{"compound": "ZnMnTe₂", "space_group": "P4̄m2", "method": "Boltzmann equation in r2SCAN+rVV10", "remark": "without scattering by spins", "ratio of κ_L in the most conductive direction to that in the least conductive at 300 K (Boltzmann transport, r²SCAN)": 1.11, "lattice thermal conductivity along the least conductive direction at 300 K (BTE, r2SCAN) [W m⁻¹ K⁻¹]": 9.27, "average κ_lat (r2SCAN+vdW, 300 K) [W m⁻¹ K⁻¹]": 9.96}
{"compound": "Cd₂ZnS₃", "space_group": "Imm2", "method": "Boltzmann equation in r2SCAN", "ratio of κ_L in the most conductive direction to that in the least conductive at 300 K (Boltzmann transport, r²SCAN)": 1.18, "lattice thermal conductivity along the least conductive direction at 300 K (BTE, r2SCAN) [W m⁻¹ K⁻¹]": 9.30, "mean relative phonon linewidth at 300 K (r2SCAN) [%]": 1.0, "orientation-averaged phonon thermal conductivity at 300 K from r²SCAN Boltzmann transport calculations [W m⁻¹ K⁻¹]": 10.15}
{"compound": "ordered Cu₂Cd₀.₅Zn₀.₅SnS₄", "space_group": "P4̄2m", "method": "Boltzmann equation in r2SCAN+rVV10", "ratio of κ_L in the most conductive direction to that in the least conductive at 300 K (Boltzmann transport, r²SCAN)": 1.30, "lattice thermal conductivity along the least conductive direction at 300 K (BTE, r2SCAN) [W m⁻¹ K⁻¹]": 5.74, "r2SCAN+vdW average phonon linewidth-to-frequency ratio at 300 K [%]": 1.7, "orientation-averaged phonon thermal conductivity at 300 K from r²SCAN Boltzmann transport calculations [W m⁻¹ K⁻¹]": 6.88}
{"compound": "In₃AsTe₃", "space_group": "Cm", "method": "Boltzmann equation in r2SCAN", "remark": "without scattering by electrons", "ratio of κ_L in the most conductive direction to that in the least conductive at 300 K (Boltzmann transport, r²SCAN)": 2.10, "lattice thermal conductivity along the least conductive direction at 300 K (BTE, r2SCAN) [W m⁻¹ K⁻¹]": 1.66, "average lattice thermal conductivity at 300 K (r2SCAN) [W m⁻¹ K⁻¹]": 2.4}
{"compound": "CrCoSi", "space_group": "Pnma", "method": "Boltzmann equation in r2SCAN", "remark": "without scattering by spins", "ratio of κ_L in the most conductive direction to that in the least conductive at 300 K (Boltzmann transport, r²SCAN)": 1.30, "lattice thermal conductivity along the least conductive direction at 300 K (BTE, r2SCAN) [W m⁻¹ K⁻¹]": 24.12, "average lattice thermal conductivity at 300 K (r2SCAN) [W m⁻¹ K⁻¹]": 28.7}
{"compound": "Ga₂Te₅", "space_group": "I4/m", "method": "Boltzmann equation in r2SCAN+rVV10", "ratio of κ_L in the most conductive direction to that in the least conductive at 300 K (Boltzmann transport, r²SCAN)": 1.68, "lattice thermal conductivity along the least conductive direction at 300 K (BTE, r2SCAN) [W m⁻¹ K⁻¹]": 2.54, "r2SCAN+vdW average phonon linewidth-to-frequency ratio at 300 K [%]": 1.2, "orientation-averaged phonon thermal conductivity at 300 K from r²SCAN Boltzmann transport calculations [W m⁻¹ K⁻¹]": 3.12}
{"compound": "ordered InSb₀.₅As₀.₅", "space_group": "I4̄2d", "method": "Boltzmann equation in r2SCAN+rVV10", "remark": "without scattering by electrons", "ratio of κ_L in the most conductive direction to that in the least conductive at 300 K (Boltzmann transport, r²SCAN)": 1.06, "lattice thermal conductivity along the least conductive direction at 300 K (BTE, r2SCAN) [W m⁻¹ K⁻¹]": 12.05, "orientation-averaged phonon thermal conductivity at 300 K from r²SCAN Boltzmann transport calculations [W m⁻¹ K⁻¹]": 12.51}
{"compound": "Gd₃GaO₆", "space_group": "Cmc2₁", "method": "Boltzmann equation in r2SCAN", "remark": "without scattering by spins", "ratio of κ_L in the most conductive direction to that in the least conductive at 300 K (Boltzmann transport, r²SCAN)": 1.52, "lattice thermal conductivity along the least conductive direction at 300 K (BTE, r2SCAN) [W m⁻¹ K⁻¹]": 4.05, "average lattice thermal conductivity at 300 K (r2SCAN) [W m⁻¹ K⁻¹]": 5, "lab value": "thermal conductivity = 3.2 W/(m K) (polycrystal, 98% dense, 295 K, laser flash)"}
{"compound": "Mn3WO6", "space_group": "R-3", "method": "Boltzmann equation in r2SCAN", "remark": "without scattering by spins", "ratio of κ_L in the most conductive direction to that in the least conductive at 300 K (Boltzmann transport, r²SCAN)": 1.25, "lattice thermal conductivity along the least conductive direction at 300 K (BTE, r2SCAN) [W m⁻¹ K⁻¹]": 1.61, "orientation-averaged phonon thermal conductivity at 300 K from r²SCAN Boltzmann transport calculations [W m⁻¹ K⁻¹]": 1.88, "r²SCAN κ_l,avg at T = 300 K and grain size d = 20 nm [W m⁻¹ K⁻¹]": 1.36}
{"compound": "Ce₃VO₆", "space_group": "R3̄", "method": "Boltzmann equation in r2SCAN", "remark": "without scattering by electrons or spins", "ratio of κ_L in the most conductive direction to that in the least conductive at 300 K (Boltzmann transport, r²SCAN)": 1.35, "lattice thermal conductivity along the least conductive direction at 300 K (BTE, r2SCAN) [W m⁻¹ K⁻¹]": 4.20, "orientation-averaged phonon thermal conductivity at 300 K from r²SCAN Boltzmann transport calculations [W m⁻¹ K⁻¹]": 5.18, "r²SCAN κ_l,avg at T = 300 K and grain size d = 20 nm [W m⁻¹ K⁻¹]": 1.89}
{"compound": "Mn₅O₈", "space_group": "C2/m", "method": "Boltzmann equation in r2SCAN", "remark": "without scattering by spins", "ratio of κ_L in the most conductive direction to that in the least conductive at 300 K (Boltzmann transport, r²SCAN)": 1.76, "lattice thermal conductivity along the least conductive direction at 300 K (BTE, r2SCAN) [W m⁻¹ K⁻¹]": 8.35, "average lattice thermal conductivity at 300 K (r2SCAN) [W m⁻¹ K⁻¹]": 12.41}
{"compound": "CuGaGeTe₄", "space_group": "I4̄", "method": "Boltzmann equation in r2SCAN+rVV10", "ratio of κ_L in the most conductive direction to that in the least conductive at 300 K (Boltzmann transport, r²SCAN)": 1.11, "lattice thermal conductivity along the least conductive direction at 300 K (BTE, r2SCAN) [W m⁻¹ K⁻¹]": 4.63, "r2SCAN+vdW average phonon linewidth-to-frequency ratio at 300 K [%]": 1.2, "orientation-averaged phonon thermal conductivity at 300 K from r²SCAN Boltzmann transport calculations [W m⁻¹ K⁻¹]": 4.96}